compound	space group	system	experiment	method	calculated electronic band gap [eV]
In2SbAs	P-4m2	+1% uniaxial strain along [110], other dimensions held	InAs0.50Sb0.50 (alloy, zinc blende, F-43m): band gap 0.11 eV (film, 5 K, magneto-infrared transmission)	LDA	0.0
CoPtPd2Si5	P3m1, #156	[0001] axis strained by +3%, remaining dimensions unchanged	-	HSE06	0.0
CsNa2TaSe3O	Cm, #8	at 2 GPa	-	HSE06	3.6
MnIr2Sn	Fm-3m, #225	-	-	PBEsol	0.0